{"formula": "orthorhombic FeLa", "sg": "Fmmm", "xc": "r²SCAN+rVV10", "volume per atom [Å³ per atom]": 26.1}
{"formula": "tetragonal GaIrNiNb", "sg": "I-4m2", "xc": "DFT-r2SCAN", "volume per atom [Å³ per atom]": 14.2}
{"formula": "tetragonal Rh5ScY2B2", "sg": "P4/mbm", "xc": "DFT-r2SCAN", "volume per atom [Å³ per atom]": 14.8}
{"formula": "Zr12ZnIn3", "sg": "P4/mmm", "xc": "DFT-r2SCAN", "volume per atom [Å³ per atom]": 21.8}
{"formula": "CsCuPS3", "sg": "P21/c", "xc": "r²SCAN+rVV10", "volume per atom [Å³ per atom]": 25.1}
{"formula": "triclinic Y2SiO7C", "sg": "P-1", "xc": "DFT-r2SCAN", "volume per atom [Å³ per atom]": 11.4, "experiment": "volume 11.40 Å³/atom (diffraction)"}
{"formula": "monoclinic ReTl2F7", "sg": "C2/c", "xc": "DFT-r2SCAN", "volume per atom [Å³ per atom]": 16.4}
{"formula": "tetragonal PbTe2", "sg": "I4/mcm", "xc": "r²SCAN+rVV10", "volume per atom [Å³ per atom]": 33.0}
{"formula": "RuSe2Br6", "sg": "C2/m", "xc": "r²SCAN+rVV10", "volume per atom [Å³ per atom]": 28.4}
{"formula": "Ta4Ge2C", "sg": "Pbam", "xc": "DFT-r2SCAN", "volume per atom [Å³ per atom]": 15.6}
{"formula": "orthorhombic CaBi2O10P2", "sg": "Fdd2", "xc": "DFT-r2SCAN", "volume per atom [Å³ per atom]": 14.3}
{"formula": "orthorhombic PtRu2Ni", "sg": "Pmma", "xc": "DFT-r2SCAN", "volume per atom [Å³ per atom]": 13.3}
{"formula": "triclinic Ga2MgTeSe3", "sg": "P1", "xc": "r²SCAN+rVV10", "volume per atom [Å³ per atom]": 26.8}
{"formula": "Nd7Co6Al7", "sg": "P4/mbm", "xc": "DFT-r2SCAN", "volume per atom [Å³ per atom]": 20.0}
{"formula": "trigonal In4Rb2O7", "sg": "P-31m", "xc": "DFT-r2SCAN", "volume per atom [Å³ per atom]": 15.7}
{"formula": "orthorhombic RhMg2", "sg": "Cmcm", "xc": "DFT-r2SCAN", "volume per atom [Å³ per atom]": 16.3}
{"formula": "Ag2Au", "sg": "Cmcm", "xc": "DFT-r2SCAN", "volume per atom [Å³ per atom]": 17.4}
{"formula": "trigonal Ir2ScO6", "sg": "P-31m", "xc": "DFT-r2SCAN", "volume per atom [Å³ per atom]": 11.3}
{"formula": "AuCrO2", "sg": "R-3m", "xc": "r²SCAN+U", "volume per atom [Å³ per atom]": 12.1}
{"formula": "monoclinic Cu4Ni3Fe", "sg": "C2/m", "xc": "DFT-r2SCAN", "volume per atom [Å³ per atom]": 11.1}
{"formula": "hexagonal Zn3Ba", "sg": "P6_3/mmc", "xc": "DFT-r2SCAN", "volume per atom [Å³ per atom]": 25.7}
{"formula": "cubic V3Zr3N", "sg": "Fd-3m", "xc": "DFT-r2SCAN", "volume per atom [Å³ per atom]": 16.1}
{"formula": "Ba2HfZrSe6", "sg": "Fm-3m", "xc": "r²SCAN+rVV10", "volume per atom [Å³ per atom]": 28.4}
{"formula": "cubic ZnCuNiTi", "sg": "F-43m", "xc": "DFT-r2SCAN", "volume per atom [Å³ per atom]": 12.7}